DFT-r2SCAN gives the (101) facet of Br2Cl4Cs2S (I4/mmm, No. 139) (11.9 Å film) an EA of 4.10 eV.

DFT-r2SCAN gives the (10-11) facet of lonsdaleite Si (10.3 Å film, hydrogen-capped) an EA of 3.70 eV.

TASK predicts that the (100) surface of InGa5N6 (C2) (9.7 Å film) has an EA of 3.58 eV.

DFT-HSE06 predicts that a sheet of TlAsS2 (P-1) (1 layer) has an EA of 3.31 eV.

DFT-HSE06 predicts that a bromine dopant on a chlorine site (Br_Cl) in a sheet of ClOSc (1 in 8) has an EA of 3.30 eV.

DFT-r2SCAN predicts that the (100) facet of SiSn (Pnnm, No. 58) (12.0 Å film, hydrogen-capped) has an EA of 3.56 eV.

DFT-PBEsol gives the (010) facet of AsLiSSe (Cm, No. 8) (5.3 Å film) an EA of 4.07 eV.

DFT-PBEsol gives the (10-10) surface of Ba3Se2Po (P-3m1) (12.3 Å film) an EA of 2.70 eV.

DFT-HSE06 predicts that the (010) surface of Na2Cu2ZrS4 (C2/m) (3.7 Å film) has an EA of 2.53 eV.

DFT-PBEsol gives the (100) surface of PbZrO3 (P21/c) (13.9 Å film) an EA of 2.40 eV.

MGGAC predicts that the (010) facet of AlLiSe2 (Pna21, No. 33) (4.1 Å film) has an EA of 2.41 eV.

r2SCAN+rVV10 gives a two-dimensional structure of CoC4N2H4Cl2 (remark: doubtful: the run may have ended in a false, metastable or unconverged electronic or spin state) an EA of 4.87 eV.

DFT-HSE06 gives a (0001)-oriented film of Bi2Mg3 (about 14 Å thick, with Sb for the outermost Bi) an EA of 4.90 eV.

DFT-r2SCAN gives a sulfur dopant on a selenium site (S_Se) (next to 2 Hf and 1 Te) in a sheet of HfSe4Te (1 in 24) an EA of 4.58 eV.

HISS gives the (100) facet of La2O5Sn (Pbam, No. 55) (9.8 Å film) an EA of 2.84 eV.

HISS gives the (100) facet of CuNaTe3Zr (Pnma, No. 62) (14.7 Å film) an EA of 3.35 eV.

DFT-HSE06 gives the (001) facet of AuI4K5 (I4/mmm, No. 139) (17.3 Å film) an EA of 1.96 eV.

optB86b-vdW gives the (110) facet of Mg2SeTe (I-42d, No. 122) (13.1 Å film) an EA of 3.56 eV.

PBEsol+D3(BJ) gives a two-dimensional structure of CdI2 (P-3m1, No. 164) (4 layers) an EA of 4.04 eV.

r2SCAN+D3(BJ)-ATM gives the (010) facet of Mg2O3Zn (Ama2, No. 40) (7.9 Å film) an EA of 3.14 eV.

rVV10 predicts that a two-dimensional structure of I2Mg2Se (P-3m1, No. 164) (1 layer) has an EA of 3.74 eV.

LAK predicts that the (11-20) facet of Mg2Pb3S4Se (R-3m, No. 166) (4.0 Å film) has an EA of 2.58 eV.

HISS+SOC predicts that the (010) facet of Ge5S2Se2Te (Cm, No. 8) (7.8 Å film) has an EA of 3.84 eV.

DFT-r2SCAN predicts that the (101) facet of Br4Cu2Zn (I-42m, No. 121) (10.0 Å film) has an EA of 3.51 eV.

HSE12 predicts that the (100) surface of InAl2Sb3 (C2) (13.3 Å film) has an EA of 3.76 eV.

DFT-HSE06 gives the (11-20) facet of Na2Se4TaV (P-6m2, No. 187) (8.6 Å film) an EA of 4.22 eV.

HSE12 predicts that the (100) facet of ClHfSe2Tl (P21/m, No. 11) (8.2 Å film) has an EA of 3.57 eV.

DFT-r2SCAN predicts that the (100) facet of CdTe (Pnma, No. 62) (14.1 Å film) has an EA of 4.87 eV. In the lab, CdTe (F-43m) shows an electron affinity of 4.28 eV.

mTASK gives the (010) facet of Bi3PS3 (P21/m, No. 11) (10.2 Å film) an EA of 4.14 eV.

r2SCAN+D4 predicts that the (010) facet of MgSSe3Zn3 (Cm, No. 8) (6.0 Å film) has an EA of 3.21 eV.

DFT-r2SCAN predicts that a (010)-oriented film of Ag2F4Pd (about 9 Å thick (on the ordered crystal's own axes)) has an EA of 4.52 eV.

DFT-r2SCAN predicts that the (001) surface of KTaO3 (C2/c) (10.5 Å film) has an EA of 2.21 eV.